Calculated properties

1. NbVO5 (Cm), +2.25% shear strain between [010] and [100]: rSCAN computed band gap 2.06 eV
2. Li2CdSiSe4 (No. 82), +1.2% equibiaxial strain in (001): DFT (LDA) computed band gap 2.30 eV
3. tetragonal SiS2 (I-42d), -0.75% biaxial strain in the (001) plane: PBEsol0 computed band gap 4.35 eV
4. SrC2N2O2 (C2/c): HSE06@PBE computed band gap 6.65 eV
5. CsInSn2O6 (No. 123): DFT (r2SCAN) computed band gap 0.00 eV
6. In2Ga2SeTe3 (Fmm2), +1.8% shear strain between [010] and [100]: WC computed band gap 0.00 eV
7. ordered Hf0.75Zr0.25N (No. 221): hybrid DFT (HSE06) computed band gap 0.00 eV
8. ZrSi5N8 (No. 82): rev-vdW-DF2 computed band gap 3.28 eV
9. CuZn2GaS4 (I-42m), -1% uniaxial strain along [001]: HSE06+D3(BJ) computed band gap 2.67 eV
10. PdNiSi2 (Pmn21), +3% uniaxial strain along [001]: DFT-PBEsol computed band gap 0.00 eV
11. MgSn3O4 (P4mm): rev-vdW-DF2 computed band gap 1.21 eV
12. Pt2NCl (P42), +1.5% biaxial strain in the (001) plane, other dimensions held: DFT-PBE computed band gap 0.00 eV
13. W2Mo2S7Se (No. 6), (001)-plane biaxial strain: -2.4%, cell clamped out of plane: HSE06@PBE computed band gap 1.44 eV
14. ordered Sn0.75Si0.25C (No. 215), -0.8% equibiaxial strain in (001): HSE06@PBE computed band gap 2.31 eV
15. Li2PtC2 (No. 164), +0.5% strain applied along the [11-20] axis: DFT-PBE computed band gap 0.00 eV
16. Nb3WC2 (Cm), +0.5% uniaxial strain along [001]: SCAN computed band gap 0.00 eV
17. CoCuBC (Amm2): DFT (LDA) computed band gap 0.00 eV
18. Mn2CoNiSb2 (R3m), at 3 GPa: DFT-PBEsol computed band gap 0.00 eV
19. α-gallium phosphate: DFT-PBEsol computed band gap 4.84 eV; vs experiment: band gap = 7.1 eV
20. K2ReF4Cl2 (No. 123), under an applied pressure of 6 GPa: DFT (r2SCAN) computed band gap 0.00 eV
21. HfZr2TiO8 (I-42m), -2% biaxial strain in the (110) plane: DFT-PBEsol computed band gap 3.39 eV
22. Hg2Zn6S7Se (No. 156), -2% equibiaxial strain in (11-20): HSE06@PBE computed band gap 1.74 eV
23. SnGeO2 (P4mm): HSE06@PBE computed band gap 1.14 eV
24. Mg3Ti2O7 (No. 36), (001)-plane biaxial strain: +2.4%, cell clamped out of plane: DFT-PBE computed band gap 2.99 eV
25. Co3Ni2Si10 (No. 71), -3% equibiaxial strain in (001): LAK computed band gap 0.00 eV
26. Ge2CO6 (C2): DFT (r2SCAN) computed band gap 3.96 eV
27. TiTaC2 (No. 166), +1% strain applied along the [0001] axis: WC computed band gap 0.00 eV
28. PbSiGe2 (No. 160), -3% equibiaxial strain in (11-20): DFT-PBE computed band gap 0.00 eV
29. Ti3SnO8 (No. 12), +1.2% equibiaxial strain in (001): DFT-PBE computed band gap 1.73 eV
30. Ir2Co5Ni (No. 12), -1.6% strain applied along the [100] axis: DFT-PBEsol computed band gap 0.00 eV
31. CdZn2SSe2 (No. 156), under an applied pressure of 0.5 GPa: HSE06@PBE computed band gap 2.25 eV
32. LaScSi2O7 (C2): GW (G₀W₀@PBE) computed band gap 7.50 eV